Formula	Space group	Functional	Volume [Å³ per atom]	measured
barium silicide	C2/m, #12	PET-MAD-S 1.6 (machine-learned potential)	25.9	BaSi2 (P-3m1): volume 25.20 Å³/atom (diffraction)
Si5Ge3Sn2	Cm	GGA-PBEsol	23.3	-
ErNi2Ge2	I4/mmm, #139	GGA-PBEsol	15.6	-
Mo2SSe2Te	C2/m, #12	rVV10	22.1	-
Ta5Cu4Ge4	I4/m, #87	r²SCAN	14.8	-
Zn2PCl	I-42d, #122	PBE0-1/3	22.4	-
Fe2Ni5	R-3m, #166	r²SCAN	10.9	-
Fe7InCN	F-43m, #216	r²SCAN	11.6	-
La4Pt4MgIn	P4/m, #83	LDA	23.3	-
Rb3AsS4	I-43m	r²SCAN	31.9	-
BaNb4O6	P4/mmm, #123	SevenNet-l3i5 (machine-learned potential)	13.6	-
Co4MnAlGa2	P4/mmm, #123	GGA-PBEsol	11.3	-
BaCuBiTe3	P2_1/m, #11	HSE06	33.9	-
IrSn	Cmcm, #63	r²SCAN	19.5	IrSn (P63/mmc): volume 19.05 Å³/atom (diffraction)
La5IrGa2	Pbam	GGA-PBEsol	28.2	-
ZrTaC	C2/m, #12	r²SCAN	15.4	-